Calculated properties

[GGA-PBE] K₃Ta₂AsS₁₁ (space group Cc, no. 9): b-axis length = 13.006 Å, lattice parameter c = 9.720 Å, unit cell parameter beta = 98.91 °
[PBE0] omeiite (OsAs₂), with r2SCAN cell and atomic positions: computed smallest valence-to-conduction band separation at the same k-point = 2.26 eV
[BEEF-vdW] rhombohedral perovskite PrAlO₃: G (polycrystalline average) = 118 GPa, isotropic Young's modulus = 292 GPa, Poisson's ratio of a randomly oriented polycrystal = 0.235, C11 = 348 GPa, C12 = 116 GPa, C13 = 84.0 GPa
[HSE06 hybrid DFT] CuInTe2 (space group I-42d): computed Eg = 1.04 eV [expt.: band gap = 0.95 eV]
[revPBE+D3] orthorhombic LaInO₃ (space group Pnma, no. 62): cell length a = 5.979 Å, b-axis length = 8.278 Å, lattice parameter c = 5.739 Å [expt.: a = 5.941, b = 8.219, c = 5.725 Å (orthorhombic perovskite, single crystal, Pnma setting, on the paper's own axes)]
[r2SCAN+D3] NaI (space group Fm-3m) (remark: of the electrons alone, at long wavelengths): index of refraction (n) = 1.79, Δn = 0.000 [expt.: refractive index = 1.775 (Tl-activated)]
[LC-ωPBE] AgBiP₂S₆ (space group P-1, no. 2), geometry from r2SCAN plus rVV10 nonlocal correlation: computed Eg = 6.45 eV [expt.: band gap = 1.7 eV (powder, 295 K, diffuse reflectance)]
[vdW-DF-cx] CsCl-type CoAl: cell length a = 2.830 Å [expt.: a = 2.864 Å (β, CsCl type)]
[LAK] double perovskite Ba₂MgWO₆: enthalpy of formation = -3.02 eV per atom
[HLE17] bismite (Bi₂O₃), with r2SCAN cell and atomic positions: computed Eg = 3.04 eV [expt.: band gap = 2.8 eV (α, monoclinic)]
[DFT-LDA] alpha-Sn (space group Fd-3m, no. 227): zone-center TO phonon frequency = 185 cm⁻¹, zone-center LO phonon frequency = 185 cm⁻¹ [expt.: zone-centre TO phonon = 6 THz, or 200 cm⁻¹ (α (diamond type)), zone-centre LO phonon = 197 cm⁻¹ (α, 300 K)]
[PBE+D3] Rh: longitudinal acoustic velocity (vL) = 6.37 km/s, shear sound velocity = 3.67 km/s, Debye temp. = 505 K [expt.: longitudinal speed of sound = 6194 m/s (fcc), transverse speed of sound = 3470 m/s, Debye temperature = 512 K (compiled low-temperature limit)]
[r2SCAN+rVV10 with independent particles and HSE06's gap, where absorption reaches 1 per μm] potassium sulfide K₂S (space group Fm-3m, no. 225), geometry from r2SCAN plus rVV10 nonlocal correlation (remark: by direct transitions alone, 0.21 eV above the indirect gap): computed opt. band gap = 3.57 eV
[r2SCANh] Sc-Co compound Sc₂Co (space group I4/mcm, no. 140) (remark: in its own antiferromagnetic order): net magnetic moment μ = 0.00 Bohr magnetons per atom
[HSE06+D3] rock-salt AgBr: Debye temp. = 154 K [expt.: Debye temperature = 150 K]
[SCAN] MgZn2-type HfMn₂: atomic volume = 15.2 Å³ per atom [expt.: volume = 14.79 Å³/atom (diffraction)]
[rev-vdW-DF2] D022 TaAl₃ (space group I4/mmm, no. 139): cell length a = 3.845 Å, lattice parameter c = 8.541 Å [expt.: a = 5.433 Å (D0_22 type, larger face-centred cell)]
[r2SCAN+D4] monoclinic HfO₂ (space group P2₁/c, no. 14): enthalpy of formation = -3.85 eV per atom [expt.: formation enthalpy = -1140 kJ/mol (monoclinic, 298 K)]
[BEEF-vdW] samarium aluminum oxide SmAlO₃ (space group Pnma, no. 62): atomic volume = 10.8 Å³ per atom [expt.: volume = 10.46 Å³/atom (diffraction)]
[B3LYP] Li2TiGeO5 (space group P4/nmm) (remark: of the electrons alone, at long wavelengths): index of refraction (n) = 1.81, Δn = 0.0728
[PBE0] SrBi2O6 (space group P-31m): enthalpy of formation = -1.33 eV per atom
[vdW-DF3-opt2] β-FeSi₂: site-resolved spin magnetic moment of Fe = 0.00 μB
[mBJ] iseite (Mn₂Mo₃O₈), based on the r²SCAN + U crystal structure: computed smallest valence-to-conduction band separation at the same k-point = 1.60 eV
[AM05] monoclinic KClO3 (space group P21/m): computed smallest valence-to-conduction band separation at the same k-point = 5.55 eV [expt.: band gap = 8.0 eV (reflection and photoemission yield spectra)]
[r2SCAN+D3] molybdenum nitride Mo₂N (space group I4₁/amd, no. 141): enthalpy of formation = -0.36 eV per atom [expt.: formation enthalpy = -81.89 kJ/mol (powder, 298 K, combustion calorimetry)]
[r2SCAN+rVV10] Pb₂VO₂(SeO₃)₂Cl (space group P2₁, no. 4): atomic volume = 15.4 Å³ per atom [expt.: volume = 15.75 Å³/atom (293 K, diffraction)]
[RPBE] rhombohedral BiI₃ (remark: it relaxed far from the starting structure): cell length a = 8.049 Å, lattice parameter c = 26.308 Å [expt.: a = 7.519, c = 20.721 Å (single crystal, 298 K)]
[r2SCANh] hcp Gd (space group P63/mmc): bulk modulus = 39 GPa [expt.: bulk modulus = 39 GPa]
[optB88-vdW] malayaite (CaSnSiO₅): cell length a = 6.715 Å, b-axis length = 8.973 Å, lattice parameter c = 7.185 Å, unit cell parameter beta = 113.34 ° [expt.: a = 6.668 Å (X-ray diffraction, on the paper's own axes)]
[revTPSS] lanthanum boride LaB₄ (space group P4/mbm, no. 127): enthalpy of formation = -0.61 eV per atom
[LAK] gallium nitride GaN (remark: without LO-TO splitting): highest phonon wavenumber at q = 0 (without LO–TO splitting) = 693 cm⁻¹ [expt.: highest zone-centre phonon = 692 cm⁻¹ (300 K, inelastic x-ray scattering)]
[BEEF-vdW] rock-salt EuSe (remark: without LO-TO splitting): highest phonon wavenumber at q = 0 (without LO–TO splitting) = 120 cm⁻¹ [expt.: zone-centre TO phonon = 130 cm⁻¹ (cubic, 4.2 K, Raman scattering)]